Simulation summary

| Formula | Space group | Method | Remark | Computed band gap [eV] | measured |
|---|---|---|---|---|---|
| La3TaS7 | #173 | DD-r²SCANH with spin-orbit coupling | - | 2.7 | - |
| famatinite-type InGa3P4 | - | HSE06+D3 | - | 2.2 | - |
| Ba4Ge5Si3O20 | #1 | HSE06 | - | 5.6 | - |
| Ge-III | - | HSE06 | - | 0.9 | - |
| Sm3NiAl3Si2 | #189 | r2SCAN | 4f levels left out | 0.0 | - |
| CsRbTe3 | #36 | HSE06 | - | 1.0 | - |
| Cd6AuScZrTi7O24 | R3 | r2SCAN | - | 2.4 | - |
| Ba3SnO5 | P4/mmm | r2SCAN | - | 3.1 | - |
| NaLiSrZnAs2 | #156 | G0W0 with spin-orbit coupling | - | 0.8 | - |
| PbSn9O20 | #13 | HSE06 | - | 2.5 | - |
| Cs2Sn(IO3)6 | #148 | HSE06 | - | 4.6 | - |
| PtMo2O8 | #147 | HSE06 | - | 3.5 | - |
| Sb4Si3O12 | #220 | HSE06 | - | 5.3 | - |
| Ge2SeS3 | #137 | an optimally tuned hybrid with spin-orbit coupling | - | 2.8 | - |
| SrCeGd11Cu3O24 | #1 | HSE06 | - | 2.4 | - |
| Sr3SnTe4 | #160 | HSE06 | - | 1.2 | - |
| Lu2CrO6 | #15 | r2SCAN | - | 1.9 | - |
| Si5Se | #63 | HSE06 | - | 0.6 | - |
| Sn2O3 | #148 | rev-vdW-DF2 | - | 2.5 | - |
| Mg3In2Cl8 | P63/mmc | HSE06 | - | 3.7 | - |
| CsRhGeSeS3 | R-3 | HSE06 | - | 2.1 | - |
| GdAg14Cd6InSn6Te14Se14 | #1 | r²SCAN+rVV10 | - | 0.0 | - |
| γ-InSe | - | DD-r²SCANH with spin-orbit coupling | - | 1.4 | band gap 1.35 eV (layered bulk crystal, polytype not specified, optical transmission) |
| GdAg9Au17 | #44 | r2SCAN | - | 0.0 | - |
| NbVO5 | #31 | HSE06 | - | 3.2 | - |
| MoSb12As11Te35I | #6 | HSE06 | - | 0.0 | - |
| LiMgSbO4 | #82 | r²SCAN0 | - | 5.9 | - |
| NdGaCl4 | #141 | HSE06 | 4f levels left out | 3.9 | - |
| Sc2Zr2GeS8 | #14 | r2SCAN | - | 1.4 | - |
| MgZn3Se4 | P-43m | r2SCAN | - | 2.1 | - |
| Nd15Bi2O4(AsO4)15 | #1 | HSE06 | 4f levels left out | 3.7 | - |
| Mg3Hg4Te3 | P-43n | HSE06 | - | 0.8 | - |